Computed values

PdNi3Si4 (Pm)
functional: PBEsol
remark: without LO-TO splitting
highest optical phonon frequency at Γ: 423 cm⁻¹

WCu (R-3m)
functional: PBEsol
mean density of states in a window of roughly ±0.2 eV centred on EF: 0.615 states/eV per atom
Fermi velocity averaged over the Fermi surface: 5.645 10⁵ m/s

corundum-type In2O3 (R-3c)
functional: PBE
remark: without LO-TO splitting
highest optical phonon frequency at Γ: 566 cm⁻¹
experimental value: highest zone-centre phonon 590.3 cm⁻¹ (powder, room-temperature Raman scattering)

LuInGa2O6 (P-3m1)
functional: PBEsol
effective mass of electrons: 0.28 mₑ

Li2TaNbO6 (R3), -2% isotropic strain within the (0001) plane
functional: PBEsol
calculated bandgap: 3.49 eV

CuPt-ordered Ga0.5Al0.5As
functional: PBEsol
polycrystalline transverse sound velocity: 3.027 km s⁻¹
Debye temperature (elastic): 353.3 K

ordered Ge0.75Si0.25 (P-4m2)
functional: PBEsol
ΔEf: 0.01 eV/atom

CaAl2ZrO6 (R32)
functional: PBEsol
directional harmonic mean hole mass ⟨1/mh*⟩⁻¹: 0.969 mₑ

Na2TaNbO6 (R3)
functional: PBE
calculated bandgap: 2.76 eV

cubic perovskite SrZrO3
functional: PBEsol
remark: doubtful: it includes the strain energy of another functional's geometry
ΔEf: -3.33 eV/atom
experimental value: SrZrO3 (Pnma): formation enthalpy -1778.2 kJ/mol (298 K)

NbTe2, 2D form, ε_biax = +1.2% in plane
functional: rSCAN
E_vac − EF: 5.26 eV

CaCl2 (Fm-3m), strained +2.25% in shear between [110] and [001]
functional: HSE06@PBE
calculated bandgap: 6.41 eV
experimental value: unstrained CaCl2 (Pnnm): band gap 10.5 eV (single crystal, XPS and quantum yield)